formula & space group & method & result & measured \\
\hline
LiMnN & P4/nmm, no. 129 & DFT (r2SCAN) & density 4.13 g/cm^3; E_hull (compound itself excluded from the hull) 51 meV/atom; atomization energy per atom 3.74 eV atom⁻¹ & - \\
Mn7Pd9 & I4/mmm, no. 139 & DFT (r2SCAN) & E_f -0.5 eV atom⁻¹ & - \\
NaGa4 & I4/mmm, no. 139 & hybrid DFT (HSE06) & E_f -0.2 eV atom⁻¹ & - \\
Zr5GaSn3 & P63/mcm, no. 193 & DFT (r2SCAN) & net spin moment 0.0 μB/atom & - \\
KSrAs & P4/nmm, no. 129 & hybrid DFT (HSE06) & theoretical direct gap Eg^dir 1.68 eV & - \\
Ge3Sb2O9 & P63/m & r2SCAN+rVV10 & net spin moment 0.0 μB/atom & - \\
Na2Ca3Ta2O9 & R32, no. 155 & DFT (PBE) & theoretical band-gap energy 3.6 eV & - \\
Lu2Co15Ni2 & R-3m, no. 166 & DFT (r2SCAN) & density 9.58 g/cm^3; E_hull (compound itself excluded from the hull) 27 meV/atom; atomization energy per atom 4.77 eV atom⁻¹; density of states at the Fermi level 0.86 per eV per atom & - \\
Sr2Pd2Cd & Immm, no. 71 & DFT (r2SCAN) & E_f -0.6 eV atom⁻¹ & - \\
NaTlS2 & P63/mmc, no. 194 & DFT (r2SCAN) & r2SCAN-calculated ε_inf 6.78 & - \\
Ca2AuBi & Cmcm, no. 63 & DFT (r2SCAN) & E_f -0.8 eV atom⁻¹ & - \\
Y2Co3Al & P4332, no. 212 & DFT (r2SCAN) & density 6.39 g/cm^3; E_hull (compound itself excluded from the hull) 63 meV/atom; atomization energy per atom 4.52 eV atom⁻¹; density of states at the Fermi level 0.86 per eV per atom & - \\
pyrochlore Mn2Sb2O7 & - & DFT (r2SCAN) & max. atomic moment 4.28 μ_B; net magnetization 0.00 T; energy change from FM to the most stable non-FM ordering -13 meV per magnetic atom & - \\
Ga(SO4)F & C2/c & r2SCAN+rVV10 & net spin moment 0.0 μB/atom & - \\
Co4Fe5Ge3O16 & C2, no. 5 & DFT (r2SCAN) & max. atomic moment 3.55 μ_B; energy change from FM to the most stable non-FM ordering -92 meV per magnetic atom & - \\
TaNbCN & R3m & DFT (r2SCAN) & density 11.28 g/cm^3; atomization energy per atom 7.63 eV atom⁻¹; density of states at the Fermi level 0.27 per eV per atom & - \\
ZnSO4 & F-43m, no. 216 & hybrid DFT (HSE06) & theoretical direct gap Eg^dir 6.50 eV & - \\
SrSe7O15 & Pc, no. 7 & r2SCAN+rVV10 & E_f -1.0 eV atom⁻¹ & - \\
Cs2TlInTe4 & I-42m, no. 121 & r2SCAN+rVV10 & density 5.81 g/cm^3; atomization energy per atom 2.88 eV atom⁻¹ & - \\
double perovskite Sr2CeIrO6 & - & DFT (PBE) & density 6.96 g/cm^3; E_hull (compound itself excluded from the hull) -2 meV/atom; atomization energy per atom 5.78 eV atom⁻¹; density of states at the Fermi level 0.48 per eV per atom & - \\
LiNi2Al & Fm-3m & DFT (r2SCAN) & theoretical band-gap energy 0.0 eV & - \\
RbGeSi2As3 & Cmc21, no. 36 & DFT (r2SCAN) & cell volume per atom 27 Å³ per atom & - \\
KAuS & Cmcm & DFT (r2SCAN) & cell volume per atom 28 Å³ per atom & volume 26.89 Å³/atom (diffraction) \\
Tl3(NO3)Br2 & Amm2, no. 38 & hybrid DFT (HSE06) & theoretical direct gap Eg^dir 3.17 eV & - \\